DFT results

Al2AsSb (P-4m2), +2% uniaxial strain along [110]; HSE06; computed lowest direct bandgap 1.363 eV
WMoS2Te2 (P3m1), under biaxial strain of +3% in the (0001) plane; GLLB-SC; computed lowest direct bandgap 1.126 eV
HfGeSi2O8 (I-4m2); BLYP; computed lowest direct bandgap 1.030 eV
zinc-blende SiGe (F-43m), -1.6% biaxial strain in the (110) plane; GW (G0W0 from PBE); computed lowest direct bandgap 2.624 eV
ZrTiCo2Bi2 (P-4m2), in the unit cell of ZrTiCo2Sb2; GW (G0W0 from PBE); computed lowest direct bandgap 1.497 eV
8H-ZnS (P63mc), under biaxial strain of -0.8% in the (0001) plane; GGA-PBE; computed lowest direct bandgap 2.050 eV [observed: unstrained ZnS (8H, P63mc): band gap = 3.83 eV]
GeBr4 (P-43m); HSE06@PBE; computed lowest direct bandgap 3.569 eV
Mg2ZnO3 (Immm), +4.5% biaxial (001) strain at constant perpendicular cell length; PBE0@PBE; computed lowest direct bandgap 5.006 eV
CaZn2P2 (P-3m1), under biaxial strain of +0.75% in the (11-20) plane; HSE06@PBE; computed lowest direct bandgap 1.889 eV
Au2AsPO8 (C2); GGA-PBE; computed lowest direct bandgap 1.736 eV
NaMgBi (P4/nmm); PBE0; computed lowest direct bandgap 1.374 eV
SrBrI, atomically thin sheet; revPBE; computed lowest direct bandgap 4.748 eV
GeSb2S4 (R3m), under biaxial strain of +1.5% in the (0001) plane; PBE0 (remark: doubtful: the step to a band edge, which was taken from another method's bands, may not hold here); computed lowest direct bandgap 0.701 eV
InGaPAs (I212121), -1.5% uniaxial strain along [010], other dimensions held; HSE06@PBE; computed lowest direct bandgap 1.182 eV
PbTiO3 (P4mm); PBE0; computed lowest direct bandgap 3.910 eV
GeSc2SeTe3, sheet; HSEsol; computed lowest direct bandgap 0.990 eV
AgCuS (Cmcm); GGA-PBE; computed lowest direct bandgap 0.296 eV [observed: AgCuS (room-temperature orthorhombic (beta), Cmc21): band gap = 0.9 eV (optical diffuse reflectance)]
Cs2AgYF6 (Fm-3m); GW (G0W0 from PBE); computed lowest direct bandgap 6.649 eV
trigonal Te (P3121), +2% biaxial strain in the (0001) plane; PBE+D3(BJ) (remark: doubtful: the gap is so narrow that the bands may be crossed or inverted); computed lowest direct bandgap 0.162 eV [observed: unstrained Te (hexagonal, P3121): band gap = 0.33 eV]
InGa4AlN6 (Cm), under biaxial strain of +1% in the (010) plane; HSE06@PBE; computed lowest direct bandgap 2.614 eV
Ga2AlAs3 (P3m1), +2.4% biaxial (0001) strain at constant perpendicular cell length; HSE06@PBE; computed lowest direct bandgap 1.056 eV
WMoSe4, atomically thin sheet, uniaxial strain of +0.75% parallel to the shortest primitive vector; HSE06 (remark: doubtful: the k-points may have missed a band edge, or a crossing of bands); computed lowest direct bandgap 2.102 eV
Sc3GaN4 (P-6m2); LDA; computed lowest direct bandgap 1.168 eV
Ga2AlSb3 (P3m1), -1% biaxial strain in the (10-10) plane; GGA-PBEsol (remark: doubtful: the gap is so narrow that the bands may be crossed or inverted); computed lowest direct bandgap 0.113 eV
Ga4P2SbAs (Cm); GGA-PBEsol (remark: doubtful: the gap is so narrow that the bands may be crossed or inverted); computed lowest direct bandgap 0.062 eV
PbAl2S4 (Cccm), +2% biaxial (001) strain at constant perpendicular cell length; GGA-PBEsol; computed lowest direct bandgap 2.537 eV
InGa2Al3N6 (Cm); HSE06@PBE; computed lowest direct bandgap 3.180 eV
brookite (TiO2), under biaxial strain of +0.8% in the (010) plane; PBE0; computed lowest direct bandgap 4.564 eV [observed: unstrained TiO2 (brookite, Pbca): band gap = 3.0 eV]
MgZnO2 (P-4m2), under biaxial strain of -2% in the (001) plane; GW (G0W0 from PBE); computed lowest direct bandgap 3.606 eV [observed: MgZnO2 (alloy, P63mc): band gap = 4.5 eV (film)]
WMoO4 (Cm), at 1 GPa; rev-vdW-DF2; computed lowest direct bandgap 1.331 eV
Cu2CdTiS4 (I-42m), under biaxial strain of -0.75% in the (110) plane; HSEsol; computed lowest direct bandgap 1.889 eV
W3MoSe8 (Pmm2), uniaxial [010] strain of -1.5%; PBE+D3(BJ); computed lowest direct bandgap 1.036 eV